With PBEsol, we obtain for LiVF₆ (C2/m) (-2.4% [001] uniaxial strain) a V/N of 13.2 Å^3/atom.
Calculations on Ba₂AlAu (P3m1) with PBEsol yield a V/N of 38.9 Å^3/atom.
Calculations on RbGaH₄ (F4̄3m) ((111) in-plane biaxial strain of +0.5%) with r2SCAN yield a V/N of 18.0 Å^3/atom.
Calculations on HfPd₅ (Cmmm) with PBEsol yield a V/N of 15.2 Å^3/atom.
With r2SCAN, we obtain for Pb₃Si₅ (Pmm2) a V/N of 26.7 Å^3/atom.
Calculations on Ca₂Ta₂O₇ (Fd3̄m) (pressure: 7.5 GPa) with GAM yield a V/N of 12.7 Å^3/atom. Experimentally, Ca2Ta2O7 (Fd-3m) at ambient pressure has a volume of 12.67 Å³/atom (diffraction).
With MS1, we obtain for Ti₂RuZn (P4/mmm) (+1% [001] uniaxial strain) a V/N of 14.9 Å^3/atom.
Calculations on HfNb₃V₂N₆ (P3m1) with r2SCAN yield a V/N of 10.1 Å^3/atom.
With r2SCAN, we obtain for Y₂ZnAl₃ (P6₃/mmc) a V/N of 19.9 Å^3/atom.
With optB86b-vdW, we obtain for ScLiS2 (R-3m) a V/N of 22.5 Å^3/atom.
Calculations on alpha-SnS (Pnma) (-1.5% [010] uniaxial strain) with PBEsol yield a V/N of 23.4 Å^3/atom. In the lab, unstrained SnS (Pnma) shows a volume of 24.54 Å³/atom (diffraction).
With r2SCAN, we obtain for LaPtAs (I41md) (+1.5% biaxial strain in the (110) plane) a V/N of 23.1 Å^3/atom.
With PBEsol, we obtain for TaHfMoRh (P4mm) a V/N of 16.6 Å^3/atom.
With SCAN+rVV10, we obtain for ZrSe2 (I-42d) a V/N of 32.1 Å^3/atom.
With PBEsol, we obtain for RbGeSbBr₆ (P312) a V/N of 37.5 Å^3/atom.
Calculations on TiZr₃S₅Se₃ (P3m1) with r²SCAN+rVV10 yield a V/N of 23.3 Å^3/atom.